Simulation summary

vdW-DF-cx gives Pb1 Se2 Zn1 [P3m1] a calculated minimum direct band gap of 1.337 eV.

PBEsol predicts that Hf1 Li2 Mo1 O6 [R3] (+1.6% (0001) biaxial strain, out-of-plane dimension fixed) has a calculated minimum direct band gap of 3.233 eV.

PBEsol+D3(BJ) predicts that zincblende Si0.5Ge0.5 (under an applied pressure of 2 GPa) has a calculated minimum direct band gap of 2.105 eV.

In the lab, Si3N4 (Fd-3m) shows a band gap of 4.85 eV (powder, soft X-ray emission and absorption). PBE predicts that willemite-II silicon nitride has a calculated minimum direct band gap of 4.270 eV.

PBEsol gives Al1 Ga1 O4 Zn1 [Imma] (+4.5% (100) biaxial strain, out-of-plane dimension fixed) a calculated minimum direct band gap of 2.414 eV.

When SnO2 (P42/mnm) is measured, the band gap is 3.5 eV (n-type electrode). GW (G0W0@PBE) gives tetragonal rutile tin dioxide a calculated minimum direct band gap of 1.931 eV.

Experiment gives BN (hexagonal (layered), P63/mmc) a smallest direct gap of 6.42 eV (film, 300 K, photocurrent excitation spectroscopy). PBEsol gives w-BN [P63mc] a calculated minimum direct band gap of 8.213 eV.

MS2 gives ordered Si0.5Sn0.5 [P63mc] a calculated minimum direct band gap of 0.643 eV.

PBE0@PBE gives RbKHgO2 [I4mm] (-1.2% uniaxial strain along [001]) a calculated minimum direct band gap of 4.334 eV.

PBEsol gives Al4PSb3 [P-4m2] a calculated minimum direct band gap of 0.721 eV.

In the lab, unstrained GaPO4 (P3121) shows a band gap of 7.1 eV. HSE06 gives gallium phosphate [I-4] (same cell size and shape as AlPO4) a calculated minimum direct band gap of 6.677 eV.

PBE gives ordered PbZr0.5Ti0.5O3 [Pmm2] (-2.25% (100) biaxial strain) a calculated minimum direct band gap of 2.501 eV.

LDA predicts that Hg1 Pb1 Se2 [P-4m2] has a calculated minimum direct band gap of 0.709 eV.

Experiment gives CuCl (F-43m) a band gap of 3.4 eV. PBE0 gives γ-copper(I) chloride (sphalerite-type input structure) a calculated minimum direct band gap of 2.456 eV.

PBE0@PBE predicts that ordered In0.75Ga0.25Se0.75S0.25 [P3m1] (-1% (0001) biaxial strain) has a calculated minimum direct band gap of 1.939 eV.

GW (G0W0@PBE) gives ordered MgGe0.5Si0.5O3 [R3] (+1% (0001) biaxial strain) a calculated minimum direct band gap of 6.941 eV.

PBE0@PBE predicts that K2BiSbO6 [R3] (-4.5% biaxial strain in the (10-10) plane) has a calculated minimum direct band gap of 3.722 eV.

When BaZrO3 (Pm-3m) is measured, the smallest direct gap is 4.89 eV (cubic perovskite, UV-visible transmittance). PBE predicts that cubic barium zirconate (Amm2 symmetry before relaxation) has a calculated minimum direct band gap of 3.442 eV.

r2SCAN predicts that ordered Ga0.75Al0.25Sb [Cm] (+2.4% (001) biaxial strain) has a calculated minimum direct band gap of 0.295 eV.

HSE06@PBE gives ordered GaSe0.5S0.5 [P3m1] a calculated minimum direct band gap of 1.754 eV.

RPBE gives ordered Zn0.5Cd0.5O [Cm] a calculated minimum direct band gap of 0.192 eV.

PBEsol predicts that Pb4S3Se [R-3m] has a calculated minimum direct band gap of 0.168 eV.

HSE06@PBE predicts that Ga8P3As5 [P2] (-0.75% uniaxial strain along [100]) has a calculated minimum direct band gap of 1.763 eV.

HSE06@PBE predicts that As1 In3 P2 [Cm] (Cm site ordering, fraction of unlike pairs = 39%) has a calculated minimum direct band gap of 0.913 eV.